Calculations on Ta4SiSe8 (space group F-43m) with r2SCAN yield an a-axis length of 10.40 angstrom.
Calculations on chlorine replacing sulfur (next to 2 Cd and 2 Zn) in Zn3Cd3S2Se4 (space group Pm, No. 6) (site fraction 1/4) with r2SCAN yield a substitution energy of 1.1 eV.
Calculations on the gamma-TaNO (001) surface (12.8 Å thin film) with SevenNet-l3i5 (machine-learned potential) yield a surface energy σ of 1.1 J/m2.
With r2SCAN, we obtain for silver replacing zirconium in rock-salt zirconium(IV) carbide (space group Fm-3m, No. 225) (site fraction 1/16) a substitution energy of 7.2 eV.
Calculations on AlGaInMn3 (space group Pm, No. 6) with r2SCAN yield a magnetization M of 1.7 Bohr magnetons per atom.
With r2SCAN, we obtain for PtSe (space group Fm-3m, No. 225) an a-axis length of 5.250 angstrom, a ρ_calc of 12.58 g/cc, a mean distance to the closest neighbouring atom of 2.625 angstrom and an average nearest-neighbor distance around Se (CN = 6) of 2.625 angstrom.
With r2SCAN, we obtain for InCuZr (space group F-43m, No. 216) an a-axis length of 6.204 angstrom, a ρ_calc of 7.498 g/cc, a mean distance to the closest neighbouring atom of 2.687 angstrom and an average nearest-neighbor distance around Cu (CN = 8) of 2.687 angstrom.
With r2SCAN, we obtain for IrRu (space group I41/amd, No. 141) a volume of 14 Å³/atom.
Calculations on a neutral nitrogen interstitial defect in AuMg7 (space group Fm-3m, No. 225) (periodic cell with 64 atoms) with PBEsol (remark: doubtful: the cell's symmetry or starting geometry may have kept it from a lower structure) yield a density of states within about 0.4 eV of the Fermi energy of 0.418 states/eV per atom.
Calculations on Sc3Zr3MnSb2 (space group P-62m) with r2SCAN yield a formation energy from the elements of -0.6 eV per atom.
With EV93, we obtain for a sheet of BSe (space group P-3m1) (2 layers) an average electron effective mass of 0.38 m0.
With TASK, we obtain for the (010) surface of MgZn4O5 (space group Immm) (4.3 Å film) a calculated bandgap of 2.7 eV. When Mg0.2Zn0.8O (wurtzite, P63mc) is measured, the band gap is 3.58 eV (film, 300 K, UV-Vis transmittance and reflectance).
With r2SCAN, we obtain for the Al7Co2Fe2 (010) surface (space group C2/m, No. 12) (7.4 Å thin film) a magnetization M of 0.6 Bohr magnetons per atom.
With PBEsol, we obtain for the ZnCd3S3Te (11-20) surface (space group P3m1, No. 156) (6.2 Å thin film) a surface energy σ of 0.3 J/m2.
With r2SCAN, we obtain for the Rh2AsSb (001) surface (space group P21/c, No. 14) (8.7 Å thin film) a surface energy σ of 1.5 J/m2.
Calculations on a sheet of Ag2MoBr6 (space group R-3) (1 layer) with r2SCAN yield a work function Φ of 6.3 eV.
Calculations on Ti2NbSiC4 (space group Pm, No. 6) with r2SCAN (remark: doubtful: the cells may differ in a second way, such as a distortion that only some of them made, so their differences needn't come from the stated change) yield a ρ_calc of 4.689 g/cc, a mean distance to the closest neighbouring atom of 1.965 angstrom, a β angle of the conventional unit cell of 91.08 degrees and an average nearest-neighbor distance around Nb (CN = 4) of 2.148 angstrom.
With WC, we obtain for the CuLi5O4 (100) surface (space group C2/m, No. 12) (8.9 Å thin film) an ionization potential (IP) of 5.4 eV.
Calculations on W2B2C (space group Imm2, No. 44) with N12 yield a volume of 9 Å³/atom.
With N12-SX, we obtain for the (010) surface of K2Li2HfSe4 (space group C2/m) (6.0 Å film) (remark: doubtful: it includes the strain energy of another functional's geometry) a surface energy σ of 0.5 J/m2.
Calculations on Zn3Rb6PTe5 (space group P-1, No. 2) (distant dopant pair) with HSE06 yield a shortest P–P distance of 5.493 angstrom.
Calculations on Sn3PtIr2Ru3Ti3 (space group Imm2, No. 44) with r2SCAN yield a transverse elastic wave velocity in the polycrystal of 2.808 km s⁻¹ and a θD from elastic constants of 373.6 K.
Calculations on the (10-10) surface of In5AlAs6 (space group P31m) (12.7 Å film) with LDA yield an ionization potential (IP) of 5.2 eV.
Calculations on mercury oxide (HgO) (space group C2/c, No. 15) with rev-vdW-DF2 yield an average electron effective mass of 0.73 m0.